{"compound": "BaLaFeMoO6", "space_group": "P21/m", "method": "r2SCAN+U", "magnetic moment [Bohr magnetons per atom]": 0.00}
{"compound": "C₂Mn₃Mo", "space_group": "No. 164", "system": "double counting: fixed, bands: r2scan, kelvin: 600", "method": "r2SCAN+DMFT at 600 K with a fixed double counting", "magnetic-ion character at the poorer band edge in DMFT, set to 0 if gapless or if a wide band determines the gap [%]": 0.00}
{"compound": "ScPt", "space_group": "Cmcm", "method": "DFT (r2SCAN)", "mass per unit volume [g/cm3]": 10.72, "E_coh [eV per atom]": 6.14, "Fermi-level density of states [per eV per atom]": 0.714}
{"compound": "Rb₃Sb₂Sm", "space_group": "No. 206", "method": "r2SCAN+rVV10", "remark": "4f levels left out", "theoretical bandgap energy [eV]": 1.52}
{"compound": "SSb₂Tl₂", "space_group": "No. 166", "method": "r2SCAN+rVV10", "bulk modulus B [GPa]": 25}
{"compound": "As₄InLaMg₃", "space_group": "No. 160", "method": "r2SCAN+rVV10", "mass per unit volume [g/cm3]": 4.46, "E_hull (compound itself excluded from the hull) [meV atom⁻¹]": 26, "E_coh [eV per atom]": 3.63}
{"compound": "B₂₂Ir₂Os₃V₉", "space_group": "No. 187", "method": "DFT (r2SCAN)", "theoretical bandgap energy [eV]": 0.00}
{"compound": "In₆O₁₂Re", "space_group": "No. 148", "method": "DFT (r2SCAN)", "magnetic moment [Bohr magnetons per atom]": 0.00}
{"compound": "NbO₅P", "space_group": "No. 9", "method": "hybrid DFT (HSE06)", "theoretical minimum direct band gap [eV]": 4.96}
{"compound": "AlO₅ScTi", "space_group": "No. 2", "method": "DFT (r2SCAN)", "mass per unit volume [g/cm3]": 3.64, "E_hull (compound itself excluded from the hull) [meV atom⁻¹]": 58, "E_coh [eV per atom]": 6.74}
{"compound": "AgBaSb", "space_group": "No. 194", "method": "r2SCAN+rVV10, harmonic", "lowest optical phonon frequency ω_opt(Γ) in r2SCAN (< 0 if imaginary) [cm^-1]": 58, "r2SCAN maximum zone-center phonon frequency without the nonanalytic correction [cm^-1]": 147, "softest cell-doubling zone-boundary phonon in r2SCAN (imaginary frequencies given as negative) [cm^-1]": 35, "wavenumber of the largest imaginary mode at the r²SCAN level (written as negative, 0 if absent) [cm^-1]": 0, "highest frequency in the r²SCAN phonon dispersion [cm^-1]": 161, "mean phonon wavenumber at the r²SCAN level [cm^-1]": 91}
{"compound": "Al₄FePd₃", "space_group": "No. 229", "method": "DFT (r2SCAN)", "mass per unit volume [g/cm3]": 7.29, "E_hull (compound itself excluded from the hull) [meV atom⁻¹]": 22, "E_coh [eV per atom]": 4.65, "Fermi-level density of states [per eV per atom]": 0.21}
{"compound": "FeMn₂O₆Sb", "space_group": "No. 146", "system": "transition: Curie", "expt.": "FeMn2O6Sb (P21/c): Curie-Weiss temperature = -180 K (roughly, fitted between 300 and 500 K, from the magnetic susceptibility, on a polycrystal)", "method": "HSE06 fit to orders", "mean-field Curie temperature from HSE06 energy mapping [K]": 359, "Weiss temperature θ from exchange constants fitted to HSE06 spin-configuration energies [K]": -473}
{"compound": "As₂AuHgNaSr", "space_group": "No. 156", "method": "r2SCAN+rVV10", "enthalpy of formation [eV per atom]": -0.67}
{"compound": "Cu₃NbO₄", "space_group": "No. 2", "method": "DFT (r2SCAN)", "mass per unit volume [g/cm3]": 5.49, "E_hull (compound itself excluded from the hull) [meV atom⁻¹]": 36, "E_coh [eV per atom]": 5.20}
{"compound": "CClN", "space_group": "No. 59", "method": "r2SCAN+rVV10", "enthalpy of formation [eV per atom]": 0.31}
{"compound": "BCo₃Ti", "space_group": "No. 127", "method": "DFT (r2SCAN)", "maximum magnetic moment on an individual atom [μ_B]": 2.09, "μ_0M_s [T]": 0.73, "absolute DOS spin polarization at E_F [%]": 26, "magnetic energy difference ΔE = E_other − E_FM (lowest-energy other order) [meV per magnetic atom]": 20}
{"compound": "Ni₂S₂Te", "space_group": "No. 51", "method": "r2SCAN+rVV10", "atomic volume [Å3/atom]": 17.4}
{"compound": "Li2FeF4", "space_group": "P21/c", "method": "r2SCAN+U", "maximum magnetic moment on an individual atom [μ_B]": 3.46, "μ_0M_s [T]": 0.00, "magnetic energy difference ΔE = E_other − E_FM (lowest-energy other order) [meV per magnetic atom]": -9}
{"compound": "chair graphane (CH)", "method": "DFT (r2SCAN)", "enthalpy of formation [eV per atom]": -0.11}
{"compound": "Mn₂Pd", "space_group": "No. 227", "method": "DFT (r2SCAN)", "enthalpy of formation [eV per atom]": -0.03}
{"compound": "MnScHf2O5N", "space_group": "P31m", "method": "r2SCAN+U", "remark": "the magnetic order is undecided", "magnetic moment [Bohr magnetons per atom]": 0.15}
{"compound": "O₅Y₄", "space_group": "No. 2", "method": "DFT (r2SCAN)", "enthalpy of formation [eV per atom]": -3.53}
{"compound": "Fe₄N₃", "space_group": "No. 215", "method": "DFT (r2SCAN)", "magnetic moment [Bohr magnetons per atom]": 0.00}
{"compound": "Be3SnN3", "space_group": "P-31m", "method": "the learned potential PET-MAD, at its own relaxed structure and not DFT's", "MLIP-relaxed volume [Å3/atom]": 12.05, "MLFF-predicted E_form after MLFF relaxation [eV per atom]": -0.558, "ML-potential decomposition energy (negative if stable, all structures relaxed with the same potential) [meV atom⁻¹]": 313}
{"compound": "Fe₅Mn₄", "space_group": "No. 139", "method": "DFT (r2SCAN)", "maximum magnetic moment on an individual atom [μ_B]": 3.44, "μ_0M_s [T]": 0.26, "absolute DOS spin polarization at E_F [%]": 9, "magnetic energy difference ΔE = E_other − E_FM (lowest-energy other order) [meV per magnetic atom]": -120}
{"compound": "Mn₂S₅SiZn", "space_group": "No. 139", "method": "r2SCAN+rVV10", "maximum magnetic moment on an individual atom [μ_B]": 4.43, "μ_0M_s [T]": 0.00, "magnetic energy difference ΔE = E_other − E_FM (lowest-energy other order) [meV per magnetic atom]": -64}
{"compound": "Fe₃H₂₀Mg₅", "space_group": "No. 8", "method": "DFT (r2SCAN)", "enthalpy of formation [eV per atom]": -0.21}
{"compound": "Br₂TeZr₂", "space_group": "No. 194", "system": "(0001) surface", "method": "r2SCAN+D4", "surface energy per unit area [J/m2]": 0.10}
{"compound": "Bi₄In₃NaZn", "space_group": "No. 215", "method": "r2SCAN+rVV10", "magnetic moment [Bohr magnetons per atom]": 0.00}
{"compound": "CuSiZr₂", "space_group": "No. 137", "method": "DFT (r2SCAN)", "mass per unit volume [g/cm3]": 6.36, "E_hull (compound itself excluded from the hull) [meV atom⁻¹]": 40, "E_coh [eV per atom]": 5.60, "Fermi-level density of states [per eV per atom]": 0.65}
{"compound": "BNa₅O₄", "space_group": "No. 23", "method": "DFT (r2SCAN)", "enthalpy of formation [eV per atom]": -1.79}